| formula | case | functional | average volume per atom [Å3/atom] | expt. |
|---|---|---|---|---|
| body-centered tetragonal In | uniaxially strained by +0.8% along [110] | PET-OMat-S (machine-learned potential) | 27.4 | unstrained In (I4/mmm): volume = 26.02 Å³/atom (diffraction) |